{"formula": "wurtzite ZnO", "case": "(0001) in-plane biaxial strain of -1%", "xc": "DFT-PBEsol", "cell parameter a [Å]": 3.199, "c-axis lattice parameter [Å]": 5.269, "density [g/cc]": 5.788, "average nearest-neighbour interatomic distance [Å]": 1.963, "minimum distance from Zn to its nearest neighbors [Å]": 1.963, "longest center-to-vertex distance in the Zn coordination polyhedron [Å]": 1.969, "expt.": "unstrained ZnO (hexagonal (6mm), P63mc): density 5.68 g/cm³ (single crystal); unstrained ZnO (wurtzite, P63mc): a = 3.249, c = 5.207 Å (300 K)"}
{"formula": "LiPF6", "sg": "R-3", "xc": "DFT-PBEsol", "remark": "doubtful", "cell parameter a [Å]": 4.917, "expt.": "a = 4.932, c = 12.658 Å (single crystal, single-crystal XRD)"}